| Formula | Symmetry | System | Theory | Remark | Result | expt. |
|---|---|---|---|---|---|---|
| ordered Ge$_{0.5}$Si$_{0.5}$O$_2$ | C2 | - | rigid-ion Morse (force field) | - | volume per atom 17.6 Å³ per atom | - |
| Pt3In7 | Im-3m | - | GGA-PBEsol | - | calculated band gap 0.00 eV | - |
| Dy$_3$Mn$_6$Si$_2$ | I$\bar{4}$2m | - | GGA-PBE | - | volume per atom 16.5 Å³ per atom | - |
| w-BN | P6$_3$mc | (10$\bar{1}$0) biaxial strain, ε = -0.8% | GGA-PBEsol | - | volume per atom 5.8 Å³ per atom | unstrained BN (F-43m): volume 5.91 Å³/atom (diffraction) |
| GeBiSbTe4 | No. 166 | uniaxially strained by -1% along [1-100] | HSE03 | - | calculated band gap 0.63 eV | unstrained GeBiSbTe4 (trigonal, R-3m): band gap 0.2 eV |
| ordered Sn$_{0.25}$Ge$_{0.25}$Si$_{0.5}$O$_2$ | Cmmm | - | GGA-PBE | - | formation energy from the elements -1.98 eV per atom | - |
| wurtzite CdS | - | [11$\bar{2}$0] axis strained by +3%, remaining dimensions unchanged | GGA-PBEsol | without LO-TO splitting | top zone-centre optical mode 286 cm^-1 | CdS (F-43m): highest zone-centre phonon 246 cm⁻¹ (film, 4.1 nm, 100 K, in situ resonant Raman) |
| Sr$_2$HfSnO$_6$ | I4/m | - | GGA-PBEsol | doubtful | hole effective mass (harmonic mean over directions) 1.971 m₀ | - |
| CdNiO$_2$ | Fd$\bar{3}$m | - | GGA-PBE | - | formation energy from the elements -0.70 eV per atom | - |
| Te | Pm$\bar{3}$m | - | GGA-PBEsol | - | incompressibility 59 GPa | Te (P3121): bulk modulus 23 GPa (298 K) |
| ordered Al$_{0.5}$In$_{0.5}$N | Cm | (001) biaxial strain, ε = -0.75% | GGA-PBEsol | - | volume per atom 12.7 Å³ per atom | - |
| ordered Sn$_{0.5}$Ge$_{0.5}$O$_2$ | Cmmm | - | GGA-PBE | - | volume per atom 11.3 Å³ per atom | - |
| face-centered cubic Rh | - | - | r²SCAN | - | stiffness matrix element C44 197.5 GPa; Poisson's ratio (Voigt–Reuss–Hill average) 0.257; longitudinal wave velocity of the polycrystalline aggregate 6.343 km/s; shear sound speed (polycrystalline) 3.628 km/s; θ$_D$ from the mean sound velocity 501.3 K | C44 184 GPa (fcc, 300 K), Poisson's ratio 0.26 (fcc), longitudinal speed of sound 6190 m/s, transverse speed of sound 3465 m/s (polycrystal, 293 K), Debye temperature 480 K (0 K) |
| ordered SnBr$_{0.5}$I$_{1.5}$ | P3m1 | - | SevenNet-l3i5+D3(BJ) (machine-learned potential) | - | incompressibility 13 GPa | - |
| K$_2$TeI$_6$ | Fm$\bar{3}$m | - | vdW-DF | doubtful | hole effective mass (harmonic mean over directions) 0.880 m₀ | - |
| V$_6$AlSb | Pm$\bar{3}$ | - | GGA-PBE | - | crystal density 6.481 g/cm^3; average nearest-neighbor distance 2.433 angstrom; lattice parameter a 4.883 angstrom; average of the 12 shortest interatomic distances from the Sb site 2.754 angstrom | - |